DFT results

At the r2SCAN meta-GGA level, NiFe5O6F2 (R-3m) shows a theoretical density of 5.16 g/cm3, an E_hull (compound itself excluded from the hull) of 86 meV per atom, a cohesive energy per atom of 4.99 eV per atom and a density of states at the Fermi energy of 0.27 per eV per atom.

At the r2SCAN meta-GGA level, U3Sb2N3 (P4/nmm) (remark: the magnetic order is undecided) shows a magnetization M of 0.62 μB per atom.

At the r2SCAN+rVV10 level, RbCrTe2 (R3m) shows a theoretical density of 5.34 g/cm3, an E_hull (compound itself excluded from the hull) of -23 meV per atom and a cohesive energy per atom of 3.19 eV per atom.

At the r2SCAN meta-GGA level, K2V3O8 (P1) shows an E_hull (compound itself excluded from the hull) of 54 meV per atom.

At the r2SCAN meta-GGA level, CsCl-type indium monotelluride shows a cell volume per atom of 28.7 Å3/atom. In the lab, InTe (Fm-3m) shows a volume of 29.22 Å³/atom (diffraction).

According to r2SCAN+U, Ca5Ni2O8 (Immm) has a cell volume per atom of 12.9 Å3/atom.

According to r2SCAN+rVV10, Al3AsO6 (P-3) has a cell volume per atom of 10.4 Å3/atom.

According to r2SCAN meta-GGA, dinickel nitride (Ni2N) (P4/mmm) has a G-modulus of 85 GPa and a tensile modulus of 229 GPa.

According to r2SCAN meta-GGA, TiNiPd2 (P4/mmm) has a cell volume per atom of 13.7 Å3/atom.

At the DFT (PBE) level, NdMg2Si2 (P4/mmm) shows a cell volume per atom of 21.1 Å3/atom.

At the r2SCAN meta-GGA level, NaRu2Ge2 (I4/mmm) (remark: the magnetic order is undecided) shows a site magnetic moment (max.) of 0.26 μB, a volume magnetization μ0M of 0.00 T, an unsigned degree of spin polarisation at EF of 0.0 % and a magnetic energy difference ΔE = E_other − EFM (lowest-energy other order) of -1 meV per magnetic atom.

According to r2SCAN meta-GGA, UFeSi2 (Immm) (remark: the crystal is unstable) has an energy released on reaction with ice of 4.45 eV per molecule.

According to DFT (PBE), HfCoH3 (Cmcm) has a magnetization M of 0.00 μB per atom.

At the HSE06+D3 level, CdZnCl4 (P2/m) shows an enthalpy of formation of -1.31 eV per atom.

At the r2SCAN+U level, Ca2CoOsO6 double perovskite shows a site magnetic moment (max.) of 2.58 μB, a volume magnetization μ0M of 0.10 T, an unsigned degree of spin polarisation at EF of 100 % and a magnetic energy difference ΔE = E_other − EFM (lowest-energy other order) of -52 meV per magnetic atom. Experimentally, it has a saturation moment per atom of 0.177 μB (powder, 5 K, SQUID hysteresis loop to 5 T).

According to r2SCAN meta-GGA, Gd2BiO2 (I4/mmm) has a theoretical density of 8.85 g/cm3, an E_hull (compound itself excluded from the hull) of -93 meV per atom, a cohesive energy per atom of 6.07 eV per atom and a density of states at the Fermi energy of 0.13 per eV per atom.

According to r2SCANh, BaSr2Hf2O7 (I4/mmm) has an enthalpy of formation of -3.54 eV per atom.

According to r2SCAN meta-GGA, Ti2WIn (Fm-3m) has an incompressibility of 159 GPa.

According to r2SCAN meta-GGA, BaTi3GaBi4 (P6/mmm) (without spin polarization) has a theoretical density of 7.75 g/cm3, a cohesive energy per atom of 3.51 eV per atom and a density of states at the Fermi energy of 0.67 per eV per atom.

At the r2SCAN+rVV10 level, bismuth orthoborate (BiBO3) (R3m) shows a cell volume per atom of 11.9 Å3/atom. Experiment gives BiBO3 (P21/c) a volume of 13.07 Å³/atom (diffraction).

According to r2SCAN+U, RbV3O6 (P-1) has an enthalpy of formation of -2.42 eV per atom.

According to r2SCAN meta-GGA, half-Heusler LiMgBi (F-43m) has a cell volume per atom of 25.9 Å3/atom.

At the r2SCAN meta-GGA level, Cs2ThI3Cl3 (P3) shows a calculated smallest direct band-gap energy Eg,dir of 3.67 eV.

According to DFT (PBE), GdGa2 (P6_3/mmc) has a site magnetic moment (max.) of 7.04 μB, a volume magnetization μ0M of 0.00 T, an unsigned degree of spin polarisation at EF of 0.0 % and a magnetic energy difference ΔE = E_other − EFM (lowest-energy other order) of -5 meV per magnetic atom.

According to r2SCAN meta-GGA, Mn2ZnGe (P4/mmm) has a cell volume per atom of 14.1 Å3/atom.

At the r2SCAN meta-GGA level, PdCu2 (I4/mmm) shows a magnetization M of 0.00 μB per atom.

At the DFT (PBE) level, Na3NbSe4 (P-42_1c) shows an enthalpy of formation of -0.97 eV per atom.

According to DFT (PBE), Ti2Si (Pnma) has a theoretical density of 4.32 g/cm3, an E_hull (compound itself excluded from the hull) of 63 meV per atom, a cohesive energy per atom of 5.66 eV per atom and a density of states at the Fermi energy of 1.26 per eV per atom.

According to r2SCAN+rVV10, Rb2PdI2Br4 (I4/mmm) has a theoretical density of 4.72 g/cm3, an E_hull (compound itself excluded from the hull) of 11 meV per atom and a cohesive energy per atom of 2.71 eV per atom.

At the r2SCAN meta-GGA level, MgHgSiS4 (I-4) shows a cell volume per atom of 22.8 Å3/atom.

At the r2SCAN+rVV10 level, Li5Pd6In5 (Pmmm) (without spin polarization) shows a cell volume per atom of 16.3 Å3/atom.

According to r2SCAN linear response, Monte Carlo, Ba2TcO4 (I4/mmm) has a Néel temperature from linear-response theory of 391 K.